Calculated properties

[DFT-r2SCAN] orthorhombic In4PtSr (No. 63): degree of current spin polarization (negative when minority-spin dominated) = 0.00 %, ωp,min over all directions = 3.83 eV, ħω_p (largest principal component) = 5.61 eV, resistivity scaling figure of merit ρ0 × λ = 18.3 10⁻¹⁶ Ω m², best-axis resistivity scaling figure of merit ρ0 × λ = 14.0 10⁻¹⁶ Ω m², resistivity times electron mean free path along the axis where the product is largest = 25.1 10⁻¹⁶ Ω m²
[r2SCAN+rVV10] rhombohedral AgTlO2 (No. 166): net spin moment = 0.00 Bohr magnetons per atom
[DFT-r2SCAN] CdGaPS (R3m): average volume per atom = 22.5 Å^3/atom
[r2SCAN with independent particles and HSE06's gap, where absorption reaches 1 per μm] hexagonal GaScO3 (No. 185) (remark: by direct transitions alone, 0.23 eV above the indirect gap): threshold energy hν for an absorption coefficient of 1 per micron = 5.22 eV
[G0W0 from r2SCAN (with r2SCAN's spin-orbit coupling added)] monoclinic LuO2H (No. 11): calculated minimum direct band gap (G0W0+SOC) = 6.23 eV, calculated direct QP gap minus fundamental QP gap (G_0W_0, SOC included) = 0.05 eV
[phonons alone in r2SCAN, at 300 K] BaLa3Se4 (R-3m): electron mean free path λ at 300 K (r2SCAN) = 5.9 nm
[r2SCAN+rVV10] tetragonal Cu2YSb2(103) (No. 129): work function = 4.35 eV
[r2SCAN+rVV10] cubic Ta4GaTe4Se4 (No. 216): ωp,a = 0.63 eV, ωp,b = 0.63 eV, ħω_p,c = 0.63 eV, ħω_p (largest principal component) = 0.63 eV
[DFT-HSE06] cubic NiO, temperature: 300: proportion of heat-carrying phonon scattering due to 4-phonon interactions at 300 K (Peierls-Boltzmann equation, HSE06 hybrid functional) = 10.0 %, mean free path above which phonons carry half of the heat at 300 K (Boltzmann transport, HSE06) = 165.3 nm
[DFT-r2SCAN] hexagonal Ru7B3 (No. 186): average volume per atom = 11.3 Å^3/atom [expt.: volume 11.37 Å³/atom (diffraction)]
[DFT-r2SCAN] tetragonal PdNb2(105) (No. 139): E_surf = 1.99 J m-2
[r2SCAN+rVV10] monoclinic SbTeS3(113) (No. 11): work function = 4.93 eV
[DFT-r2SCAN] Fe7Mo6 μ phase: heat of formation = 0.13 eV per atom
[Boltzmann equation in r2SCAN, with Al's mass set to 114.8] orthorhombic AlLiSe2 (No. 33), temperature: 300, mass of: Al, mass: 114.8: orientation-averaged phonon thermal conductivity at 300 K from the Boltzmann transport equation using r²SCAN and a modified mass for one element = 7.44 W m-1 K-1, lattice thermal conductivity along the most conductive direction at 300 K (BTE, r2SCAN, atomic mass of one element changed) = 8.11 W m-1 K-1, smallest principal component of the lattice thermal conductivity tensor at 300 K from the Boltzmann transport equation with r²SCAN and a modified mass for one element = 7.03 W m-1 K-1, lattice thermal conductivity anisotropy κ_max/κ_min at 300 K with one element's mass changed (BTE, r2SCAN) = 1.15, r2SCAN BTE isotope-pure κph at T = 300 K, averaged over directions, with one element assigned a different mass = 7.62 W m-1 K-1, mean relative phonon linewidth at 300 K (BTE, r2SCAN, one element's mass changed) = 1.06 %
[DFT-r2SCAN] rhombohedral Al3Fe8 (No. 166): heat of formation = -0.17 eV per atom
[r2SCAN+rVV10] tetragonal Ga3K (No. 119): average volume per atom = 23.4 Å^3/atom [expt.: volume 24.30 Å³/atom (diffraction)]
[Boltzmann equation in r2SCAN, with S's mass set to 79] rock-salt MgS (Fm-3m), temperature: 300, mass of: S, mass: 79.0: orientation-averaged phonon thermal conductivity at 300 K from the Boltzmann transport equation using r²SCAN and a modified mass for one element = 15.97 W m-1 K-1, lattice thermal conductivity along the most conductive direction at 300 K (BTE, r2SCAN, atomic mass of one element changed) = 15.97 W m-1 K-1, smallest principal component of the lattice thermal conductivity tensor at 300 K from the Boltzmann transport equation with r²SCAN and a modified mass for one element = 15.97 W m-1 K-1, lattice thermal conductivity anisotropy κ_max/κ_min at 300 K with one element's mass changed (BTE, r2SCAN) = 1.00, r2SCAN BTE isotope-pure κph at T = 300 K, averaged over directions, with one element assigned a different mass = 16.37 W m-1 K-1, mean relative phonon linewidth at 300 K (BTE, r2SCAN, one element's mass changed) = 2.45 %
[DFT-r2SCAN] cubic GaNi6Si (No. 225): density = 8.71 g/cm^3, energy relative to competing phases = 8 meV atom⁻¹, atomization energy per atom = 4.78 eV per atom, N(EF) = 0.65 per eV per atom
[r2SCAN, for the best-conducting or the mean polarisation] hexagonal Zn6Sr2Si3 (No. 189) (remark: above a zero of ε1 at 0.84 eV that is too damped to count): energy of the lowest-lying plasmon mode for the most conducting or the mean polarization = 13.10 eV
[phonons alone in r2SCAN, at 300 K] orthorhombic Ti4GeN2 (No. 63): electron mean free path λ at 300 K (r2SCAN, with any SOC correction) = 4.5 nm, resistivity due to electron-phonon scattering at 300 K = 43.21 μΩ cm
[r2SCAN, from the Fermi surface] TiV2C (P4/nmm): average unscreened plasma frequency = 2.84 eV
[r2SCAN+rVV10] orthorhombic In4SbP3 (No. 38) (remark: without scattering by electrons): r2SCAN phonon thermal conductivity in the a direction at 300 K from Boltzmann transport theory = 17.45 W m-1 K-1, r2SCAN lattice thermal conductivity κL in the b direction at 300 K from the phonon Boltzmann equation = 14.43 W m-1 K-1, κph ∥ c (300 K, BTE, r2SCAN) = 13.92 W m-1 K-1, κL (avg., isotopically pure, 300 K, r2SCAN-BTE) = 15.32 W m-1 K-1, max. principal κL (300 K, BTE, r2SCAN) = 17.45 W m-1 K-1
[DFT-HSE06] monoclinic Ga4CaO7 (No. 15): calculated energy gap = 4.48 eV
[DFT-r2SCAN] HfZrTi2P2 (I4mm): bulk modulus = 162 GPa